DFT results

| Formula | Space group | Functional | Cell volume per atom [Å3/atom] | measured |
|---|---|---|---|---|
| cubic La₂C₃ | I-43d | DFT-r2SCAN | 17.2 | volume = 17.14 Å³/atom (diffraction) |
| CaLaN3 | Cmcm | DFT-r2SCAN | 15.5 | - |
| Sm2YAu3Sb4 | I-42d | DFT-r2SCAN | 24.8 | - |
| Sm6Ge2OsS14 | P3 | DFT-r2SCAN | 21.8 | - |
| rhombohedral Zr₃CaC₂N₂ | R-3m | DFT-r2SCAN | 13.2 | - |
| Hf12C8Sb9 | R-3m | DFT-r2SCAN | 19.5 | - |
| AgIrS2 | R3m | DFT-r2SCAN | 18.5 | - |
| rhombohedral TaTlF₆ | R-3 | r2SCANh | 16.3 | - |
| triclinic Ti₇MgLu₁₅SbO₄₀ | P1 | r2SCANh | 13.8 | - |
| trigonal Mo₄Bi₃Sb₃Te₈ | P3 | r2SCAN+D4 | 31.7 | - |
| rhombohedral CrAuO₂ | R-3m | r2SCAN+U | 12.1 | - |
| LiInI3 | R-3 | optB88-vdW | 36.6 | - |